Simulation summary

Within PBEsol, rock-salt VC (Fm-3m) (at 5 GPa) is found to have a cell volume per atom of 9 Å3/atom. In the lab, VC (Fm-3m) at ambient pressure shows a volume of 9.14 Å³/atom (diffraction). ordered Zr0.25Hf0.75C (R-3m, No. 166) was studied in r2SCAN, where its cell volume per atom equals 13 Å3/atom. Within GFN1-xTB (tight binding), GaAl2P3 (I-4m2, No. 119) ((100) biaxial strain, ε = +1%) is found to have a cell volume per atom of 22 Å3/atom. Within r2SCAN, B2NP (P3m1, No. 156) is found to have a cell volume per atom of 9 Å3/atom. FeRu (Pm-3m, No. 221) was studied in LDA (remark: not the ground state), where its cell volume per atom equals 12 Å3/atom. Co3Pt2Cu3 (P-4m2, No. 115) ([001] axis strained uniaxially by +1.5%) was studied in EAM (force field), where its cell volume per atom equals 12 Å3/atom. Within PET-MAD-S 1.6 (machine-learned potential), defect chalcopyrite CdGa2Te4 (I-4, No. 82) is found to have a cell volume per atom of 33 Å3/atom. As measured, CdGa2Te4 (I-4) has a volume of 31.32 Å³/atom (diffraction). Within r²SCAN+D3(BJ), Cd3S2Te (I-4m2, No. 119) is found to have a cell volume per atom of 28 Å3/atom.